First-principles data

Ge5P6Si, sheet, biaxially strained in plane by +2.4%; PBEsol; hole mass (harmonic mean over directions) 1.616 m_e; energy relative to the unstrained cell 10.68 meV/atom; mean in-plane stress, positive in tension 2.188 N/m
orthorhombic ordered Sc0.8In0.2N in Immm; HSE03; computed band gap 1.5 eV
GeC in P63/mmc, at 1.5 GPa; LDA; volume 15 Å³/atom
Mn2TiSnO6 in R3; r2SCAN; magnetic moment 0.0 μB/atom
Ga4Se3Te3 in C2/m; rev-vdW-DF2; mean distance from the Ga site to its 6 nearest neighbours 2.772 Å
InGaSe2 in R3m, -1% biaxial strain in the (0001) plane; PBE+D3(BJ); lowest optical phonon at the zone centre (negative if imaginary) 46.27 cm⁻¹
rhombohedral In2OTe in R-3m; r2SCAN; formation energy -0.5 eV/atom
GeSSe, sheet, biaxially strained in plane by +1.5%; LAK (remark: doubtful); electron affinity 5.9 eV
tetragonal K2MoO6Ti in P4/mmm, P = 5 GPa; PBEsol; density of states within about 0.2 eV of the Fermi level 0.091 states/eV per atom
orthorhombic CsO in Immm, fixed RbO cell; PBE (remark: without LO-TO splitting); highest zone-center phonon 838 cm-1 [expt.: unstrained CsO (Immm): highest zone-centre phonon 742.5 cm⁻¹ (powder, Raman)]
tetragonal MnTe in I-4m2; r2SCAN; magnetic moment 0.0 μB/atom
trigonal CCrNNb in P3m1, under biaxial strain of +2% in the (11-20) plane; PBE; volume 10 Å³/atom
trigonal C6GeSi5 in P3m1; HSE06@PBE; computed smallest direct gap 4.123 eV
alpha-Al2O3 in R-3c, at 3 GPa; PBEsol (remark: without LO-TO splitting); highest zone-center phonon 749 cm-1 [expt.: Al2O3 (corundum, R-3c) at ambient pressure: highest zone-centre phonon 751 cm⁻¹ (ceramic, Raman backscattering)]
tetragonal S5SbTa in I4mm; PBE (remark: without LO-TO splitting); highest zone-center phonon 508 cm-1
Ta5Nb in P2/m, +1.2% uniaxial strain along [001]; revPBE (remark: doubtful: it includes the strain energy of another functional's geometry); energy relative to the unstrained cell -2.453 meV/atom